Simulation summary

Crystal & Space group & Case & Method & Remark & Result & experiment \\
\hline
TiGe2O6 & C2, #5 & - & LDA & - & bulk modulus K 28 GPa & - \\
SnO & - & ultrathin sheet & r²SCAN & - & ionization potential 5.66 eV & - \\
Sr2HfSnO6(100) surface & I4/m, #87 & 8.7 Å slab & HSE06 & - & electron affinity 3.01 eV & - \\
ordered LiGa0.5Al0.5O2 & C2/m, #12 & - & LDA & - & CBM effective mass 0.46 mₑ & - \\
Janus PtSSe & - & ultrathin sheet, 4 layers thick & PBE+D3(BJ) & doubtful & DOS within ~0.2 eV of E_F 0.159 states/eV per atom & - \\
cubic BaTiO3 & Pm-3m & - & PET-OMAD-S+D3(BJ) (machine-learned potential) & - & volume 12.3 Å^3/atom & volume 12.87 Å³/atom (diffraction) \\
Ti6CN5 & P2/m, #10 & substitutional vanadium on the titanium site (site 1 of 4), 16.7% V substitution & TPSS & - & DOS within ~0.4 eV of E_F 0.424 states/eV per atom & - \\
rutile VO2(100) surface & - & 11.5 Å slab & PBE & - & magnetic moment per atom 0.33 μB per atom & - \\
Zr2Al & I4/mcm & - & r²SCAN & - & DOS within ~0.2 eV of E_F 1.010 states/eV per atom & - \\
Rh2Co4Ni & Imm2 & (100) surface, 5.2 Å film & PBE & - & electron work function 4.49 eV & - \\
Mn2FeCoNi12 & I4/mmm & - & MEAM (force field) & - & volume 11.2 Å^3/atom & - \\
Mo5As4(110) surface & I4/m, #87 & 13.5 Å slab & PBEsol & - & calculated bandgap 0.00 eV & - \\
WGeSi(010) surface & Cmcm, #63 & 12.1 Å slab & MACE-MPA-0 (machine-learned potential) & - & γ_surf 1.67 J m-2 & - \\
ordered Sc0.6In0.2Al0.2N & I4mm, #107 & - & SevenNet-l3i5 (machine-learned potential) & - & volume 11.3 Å^3/atom & - \\
H4NF-I(10-10) surface & - & 3.8 Å slab & LDA & - & electron affinity 1.23 eV & - \\
Ge3Si3N8 & R-3m & C substituting for N (next to 2 Ge and 2 Si), 3.12% C & PBE+D3 & - & total spin magnetic moment of the cell 1 Bohr magnetons; max. atomic spin moment m_s 0.485 Bohr magnetons & - \\